DFT (PBE) run on Sc3AlN4 (R-3m) finished: lattice parameter a = 3.125 angstrom, unit cell dimension c = 30.45 angstrom, crystallographic density D_x = 4.215 g/cm³, average nearest-neighbor distance = 2.194 angstrom
DFT (PBEsol) run on TiMo3N4 (P-6m2) finished: crystallographic density D_x = 8.373 g/cm³, average nearest-neighbor distance = 2.130 angstrom, lattice parameter a = 2.827 angstrom, unit cell dimension c = 11.23 angstrom, mean Ti-site bond distance (CN = 6) = 2.135 angstrom
PBE+U run on SrLa2NiO5 (I4/mcm) finished: formation energy per atom = -3.01 eV/atom
SevenNet-0 (machine-learned potential) run on ZnS (P3m1), -3.6% uniaxial strain along [0001] finished: mean atomic volume = 19.9 A^3/atom; vs expt.: unstrained ZnS (P63mc): volume 19.81 Å³/atom (diffraction)
DFT (PBE) run on CsCl-type CsI (Pm-3m) finished: directional harmonic mean hole mass ⟨1/m_h*⟩⁻¹ = 1.001 mₑ
hybrid DFT (HSE06) run on Sb2Se2Te, sheet, +1.5% biaxial strain in its plane (remark: doubtful) finished: electron affinity = 5.05 eV
GLLB-SC run on HfTiO4 (I41md) finished: calculated band gap = 4.54 eV; vs expt.: HfTiO4 (orthorhombic, Pbcn): optical gap 3.42 eV (film, annealed, indirect allowed transition, XPS Hf:Ti 0.38:0.62, optical absorption)
DFT (LDA) run on RbPbIClBr (Pmmm) (remark: without LO-TO splitting) finished: ω_max(Γ) = 165 1/cm
DFT (PBE) run on TiPtSiGe (Pmc21), +1.5% biaxial strain in the (001) plane finished: calculated band gap = 0.00 eV
DFT (PBE) run on HfTaS2Te2, freestanding sheet finished: N(E) within ~0.2 eV of E_F = 0.504 states/eV per atom
revPBE run on NaPb (P4/mmm) finished: N(E) within ~0.2 eV of E_F = 0.493 states/eV per atom
DFT (PBEsol) run on TiGeO4 (P-421m) finished: directional harmonic mean hole mass ⟨1/m_h*⟩⁻¹ = 1.633 mₑ
SevenNet-0 (machine-learned potential) run on SmZnSi (P4/nmm), -4.5% uniaxial strain along [100] finished: mean atomic volume = 20.1 A^3/atom
DFT (PBEsol) run on CrVBi2 (P-3m1), +1.6% biaxial strain in the (0001) plane finished: N(E) within ~0.2 eV of E_F = 1.020 states/eV per atom, spin polarization ratio near the Fermi energy = 60.57 %, maximum local spin moment = 2.973 μB, strain-induced change in total energy = 3.442 meV/atom, mean in-plane stress σ_∥ (positive = tensile) = 1.519 GPa
DFT (PBE) run on CuAu-ordered GaInP2 finished: crystallographic density D_x = 4.346 g/cm³, average nearest-neighbor distance = 2.450 angstrom, lattice parameter a = 4.041 angstrom, unit cell dimension c = 5.767 angstrom, mean In-site bond distance (CN = 4) = 2.554 angstrom
DFT (r2SCAN) run on Ba2ZrNbO6 (Fm-3m) finished: formation energy per atom = -3.34 eV/atom
DFT (PBE) run on GdCo2Ge2 (I4/mmm) finished: magnetization M = 1.42 μ_B/atom
rev-vdW-DF2 run on ZrF4 (P2/c) (remark: doubtful: it relaxed to a cell whose proportions differ from the given one's by over 8%) finished: average electron effective mass = 3.42 mₑ
DFT (PBEsol) run on Ga2PAs (P3m1), +0.8% biaxial strain in the (0001) plane finished: strain-induced change in total energy = 1.360 meV/atom, mean in-plane stress σ_∥ (positive = tensile) = 1.418 GPa
PBEsol+D3(BJ) run on vacancy-ordered double perovskite Cs2SnCl6 finished: ν (Hill average) = 0.266, longitudinal wave speed c_L in a polycrystal = 2.713 km s⁻¹, transverse acoustic velocity v_T in polycrystalline form = 1.533 km s⁻¹, Debye temperature from elastic constants = 166.5 K
DFT (PBE) run on GeZrO4 (P-4m2) finished: crystallographic density D_x = 5.719 g/cm³, average nearest-neighbor distance = 1.963 angstrom, lattice parameter a = 3.468 angstrom, unit cell dimension c = 5.502 angstrom, mean Ge-site bond distance (CN = 4) = 1.933 angstrom
DFT (PBEsol) run on Ge2SSe, sheet, -1.2% biaxial strain in its plane finished: strain-induced change in total energy = 2.840 meV/atom, mean in-plane stress (σ_xx + σ_yy)/2 (negative in compression) = -0.916 N/m
DFT (PBEsol) run on TlKAs2F12 (P-1) finished: formation energy per atom = -2.31 eV/atom
SevenNet-0 (machine-learned potential) run on kesterite-type Cu2ZnSnSe4, -1.5% biaxial strain in the (001) plane finished: mean atomic volume = 23.7 A^3/atom; vs expt.: unstrained Cu2ZnSnSe4 (I-42m): volume 22.93 Å³/atom (diffraction)
rSCAN run on PbSi3Ge4 (P3m1) finished: N(E) within ~0.2 eV of E_F = 0.133 states/eV per atom
PET-OMat-S (machine-learned potential) run on Ni4N (P-43m) finished: mean atomic volume = 10.7 A^3/atom
DFT (PBEsol) run on ScAl2N3 (P63mc), +1.12% shear strain between [1-100] and [11-20] finished: total (electronic + ionic) dielectric constant = 10.8
DFT (PBE) run on Li2Ca2SbAs (Pmm2), +1.2% uniaxial strain along [100] finished: d_max from Ca to its first coordination shell = 3.478 angstrom, mean transverse normal strain = -0.122 %
revPBE run on Co2GeSi (P21), -0.5% uniaxial strain along [001] finished: calculated band gap = 0.00 eV
PBE+D3 run on SrMg2CO (P3m1), -2.4% biaxial strain in the (10-10) plane finished: strain-induced change in total energy = 8.814 meV/atom, mean in-plane stress σ_∥ (positive = tensile) = -3.887 GPa
PET-OMAD-S (machine-learned potential) run on Zr2TiMoN4 (I-4m2), +2% biaxial strain in the (001) plane, other dimensions held finished: strain-induced change in total energy = 16.32 meV/atom, mean in-plane stress σ_∥ (positive = tensile) = 11.24 GPa
rev-vdW-DF2 run on moschelite (HgI) (I4/mmm) finished: calculated min. direct gap = 1.678 eV